{"formula": "MoRu", "sg": "R-3m", "xc": "PET-MAD-S 1.6 (machine-learned potential)", "average volume per atom [Å3/atom]": 14.7}
{"formula": "manganese(II) selenide (MnSe)", "sg": "R-3m", "xc": "LAK", "average volume per atom [Å3/atom]": 20.9, "lab value": "MnSe (P63mc): volume = 24.70 Å³/atom (diffraction)"}
{"formula": "WSSe", "case": "sheet", "xc": "PBEsol+SOC", "remark": "doubtful", "CBM depth below vacuum [eV]": 3.42}
{"formula": "Fe3GaB", "sg": "Pm-3m", "case": "spins alternating (111) planes", "xc": "DFT (PBEsol)", "magnetization M [μ_B/atom]": 0.00}